Simulation summary

Crystal	Symmetry	Theory	Result	experiment
rhombohedral GaZnFe6	R-3m	r²SCAN	cell volume per atom 12.2 Å3/atom	-
hexagonal Pb3FeLa5	P6_3/mcm	r²SCAN	enthalpy of formation -0.52 eV atom⁻¹	-
CaB2O4	Aea2	GGA-PBE	calculated band gap E_g 5.28 eV	-
tetragonal Tl2TeBr6	I4/m	HSE	calculated band gap E_g 2.74 eV	Tl2TeBr6 (P4/mnc): optical gap 2.06 eV (optical)
Ni2MnCl6	P-31m	r2SCAN+rVV10	site magnetic moment (max.) 4.41 μ_B; μ_0M 0.00 T; energetic preference for ferromagnetism over the lowest-lying alternative ordering -3 meV per magnetic atom	-
monoclinic VCaLi3N3	C2/m	HSE	calculated direct band gap 1.38 eV	-
tetragonal ZnAgKTe2	I-4m2	r2SCAN+rVV10	magnetic moment 0.00 μ_B/atom	-
orthorhombic VAgK2S4	Fddd	r2SCAN+rVV10	magnetic moment 0.00 μ_B/atom	-
orthorhombic Ti7Hf6B16	Imm2	PBEsol, Reuss's bound at 300 K	Reuss lower bound on the bulk modulus at room temperature from GGA-PBEsol 216 GPa	-
monoclinic V2Ta2Hf3O13	C2/m	GGA-PBE	site magnetic moment (max.) 1.73 μ_B; μ_0M 0.00 T; magnitude of the spin polarisation of the Fermi-level density of states 0.0 %; energetic preference for ferromagnetism over the lowest-lying alternative ordering -122 meV per magnetic atom	-
orthorhombic GaNaH2	Pnma	r²SCAN	cell volume per atom 14.3 Å3/atom	-
cubic TlCs3F6	Fm-3m	HSE	calculated direct band gap 6.06 eV	-